Calculated properties

Formula & Symmetry & Functional & Volume [Å³ per atom] & measured \\
\hline
wurtzite CdO & P63mc & PBEsol & 16.1 & CdO (Fm-3m): volume = 12.94 Å³/atom (diffraction) \\